When Ag32Zr7SiSe32 (I-42m) is calculated with HSEsol, the heat of formation is -0.54 eV/atom.
We ran DFT-r2SCAN on Y3Sc5O12 (Ia-3d, cubic) and found that its heat of formation is -3.75 eV/atom.
We ran DFT-r2SCAN on NpRh3Zn2 (P-3m1, trigonal) and found that its heat of formation is -0.58 eV/atom.
We ran r²SCAN+rVV10 on La12Sn5Se28 (P1, triclinic) and found that its heat of formation is -1.72 eV/atom.
We ran DFT-r2SCAN on OsAsSe (P21/c) and found that its heat of formation is -0.30 eV/atom.
When 2H-MoTe2 is calculated with r²SCAN+D4, the heat of formation is -0.31 eV/atom. As measured, MoTe2 (P21/m) has a formation enthalpy of -84 kJ/mol (powder, 298.15 K, quoted from O'Hare and Hope).
We ran DFT-HSE06 on InGa3O6 (Cm, monoclinic) and found that its heat of formation is -1.86 eV/atom.
We ran DFT-PBEsol on NbAs (I41md) and found that its heat of formation is -0.76 eV/atom.
When Ti3SiN (Cmcm) is calculated with DFT (LDA), the heat of formation is -1.40 eV/atom.
We ran r²SCAN+rVV10 on AlTi3N4 (Pm-3m, cubic) and found that its heat of formation is -1.77 eV/atom.
When Sr3Zn2Sb4 (C2/m) is calculated with DFT-r2SCAN, the heat of formation is -0.86 eV/atom.
We ran r²SCAN+rVV10 on Li2BaMg2Ge2 (R-3m, rhombohedral) and found that its heat of formation is -0.51 eV/atom.
We ran DFT-r2SCAN on Ir2MnGa (Fm-3m) and found that its heat of formation is -0.50 eV/atom.
We ran r²SCAN+D4 on Zn3V2O8 (Cmce, orthorhombic) and found that its heat of formation is -2.19 eV/atom.
We ran DFT-r2SCAN on Hf15RhC8N8 (P1, triclinic) and found that its heat of formation is -1.42 eV/atom.
We ran rev-vdW-DF2 on MgIn2Se4 (R-3m) and found that its heat of formation is -0.73 eV/atom.
When Sr2CeTaO6 (C2/m, monoclinic) is calculated with r²SCAN+rVV10, the heat of formation is -3.41 eV/atom.
When Li3DyPd8Sn4 (Pm-3m, cubic) is calculated with DFT-r2SCAN, the heat of formation is -0.67 eV/atom.
When In4Se3S2 (C2/m) is calculated with r²SCAN+rVV10, the heat of formation is -0.63 eV/atom.
When VBO4 (I-4, tetragonal) is calculated with r²SCAN+rVV10, the heat of formation is -2.50 eV/atom.
When Sb3AsTe6 (P2_1/m, monoclinic) is calculated with r²SCAN+rVV10, the heat of formation is -0.06 eV/atom.
We ran DFT-r2SCAN on Ta3Os2 (Cmm2, orthorhombic) and found that its heat of formation is -0.37 eV/atom.
When Hf4BN2 (C2/m) is calculated with DFT-r2SCAN, the heat of formation is -1.35 eV/atom.
When SrMg2Cl6 (P-31m) is calculated with r²SCAN+rVV10, the heat of formation is -2.45 eV/atom.